First-principles data

r2SCAN+rVV10 run on Nb4As3 (Cmcm) finished: current spin polarisation (positive for majority spin) = 0.00 %, √⟨v_F²⟩ = 2.86 10⁵ m/s, minimum plasma energy ħω_p over all directions = 2.30 eV, ρλ = 24.9 10⁻¹⁶ Ω m², resistivity × electron MFP, best axis = 23.0 10⁻¹⁶ Ω m², ρλ along the worst axis = 26.4 10⁻¹⁶ Ω m²
GGA-PBEsol run on Sc4Se3S2 (C2/m) finished: mass per unit volume = 4.30 g/cc, decomposition energy ΔEd (compound minus competing phases) = 41 meV per atom, Fermi-level density of states = 0.41 per eV per atom
r²SCAN run on Ga2Sb2C4N2H16S7 (C2/c) finished: electronic part of the relative permittivity at the r²SCAN level = 4.26
r²SCAN run on BaRhSn4 (Pmma), (201) surface finished: electron work function = 3.83 eV
r²SCAN run on Ti8C4N (R-3m) finished: mass per unit volume = 4.67 g/cc, decomposition energy ΔEd (compound minus competing phases) = 15 meV per atom, cohesive energy = 6.60 eV per atom, Fermi-level density of states = 0.39 per eV per atom
r2SCAN+rVV10 run on HfSn2O4 (P42/mbc) finished: DOS effective mass of electrons mde = 0.58 m_0, density of states effective mass of holes mdh = 4.63 m_0, minimum energy separation to the next conduction band for states near the CBM = 0.64 eV, lightest principal electron mass = 0.24 m_0, heaviest principal electron mass = 0.94 m_0, energy of the lowest opposite-spin conduction state above the conduction band minimum = 0.00 eV
r2SCAN+rVV10 run on LiSm2GaO (P4/mmm) (remark: 4f moments left out) finished: magnetic moment per atom = 0.00 μB/atom
r²SCAN run on NiPdTe (Pnma) finished: ħω_p (r²SCAN) = 3.66 eV, ρ(300 K) for 8 nm × 8 nm wire from r2SCAN = 33.3 μΩ cm, phonon contribution to the resistivity at 77 K (Ziman formula, r2SCAN meta-GGA) = 5.39 μΩ cm, Drude relaxation time at room temperature = 13.12 fs, temperature coefficient of the phonon-limited resistivity at room temperature in r2SCAN = 0.349 % per K, resistivity anisotropy ρ_max/ρ_min (r2SCAN) = 1.87
r²SCAN run on (100)-oriented Hf4NbGe4 surface (Pnma) finished: electron work function = 3.58 eV
r2SCAN+rVV10 run on monoclinic sulphur hexafluoride finished: formation energy = -1.95 eV per atom
r2SCAN+rVV10 run on ordered CdTe0.25Se0.75 (P-43m) finished: mass per unit volume = 5.66 g/cc, decomposition energy ΔEd (compound minus competing phases) = 11 meV per atom, cohesive energy = 2.65 eV per atom
GGA-PBEsol run on Hf2AlC MAX phase (P63/mmc) finished: volume per atom = 16.3 Å³/atom
r²SCAN run on Ba5Sb3 (P63/mcm) finished: mass per unit volume = 5.03 g/cc, decomposition energy ΔEd (compound minus competing phases) = -33 meV per atom, cohesive energy = 3.48 eV per atom [measured: density 5.25 g/cm³ (Mn5Si3 type, X-ray diffraction)]
r2SCAN+rVV10 run on MgRhP (P63/mmc) finished: formation energy = -0.59 eV per atom
r²SCAN run on Cu3Se2S (Cmcm) finished: phonon mean-free-path at a normalised accumulated thermal conductivity of 0.5 at room temperature (Peierls–Boltzmann equation, r²SCAN) = 9.6 nm, r2SCAN BTE 4ph share of heat-carrying phonon scattering at room temperature = 34.7 %
r²SCAN run on Heusler LiAg2Sn finished: volume per atom = 18.1 Å³/atom [measured: volume 17.90 Å³/atom (293 K, diffraction)]
HSE run on AsCl2F (Pnma) finished: calculated band gap = 5.48 eV
r2SCAN+rVV10 run on CaGa2I6 (R3) finished: volume per atom = 39.7 Å³/atom
rev-vdW-DF2 run on arsenopyrite-type FeSbS finished: formation energy = -0.43 eV per atom
r2SCAN+rVV10 run on (210)-oriented ordered Mg0.2Cd0.8O surface (I-4) finished: surface formation energy = 1.19 J m-2
r²SCAN run on CaOsO3 (Pnma) (remark: the magnetic order is undecided) finished: magnetic moment per atom = 0.00 μB/atom
r²SCAN run on TlGeF3 (P1) finished: calculated minimum direct energy gap = 3.94 eV
r2SCAN+rVV10 run on (11-20)-oriented CdZnTeS surface (R3m) finished: surface formation energy = 0.47 J m-2
r2SCAN+U run on Ni3O(OH)4 (Pnma) finished: shear modulus G = 27 GPa, Young modulus = 61 GPa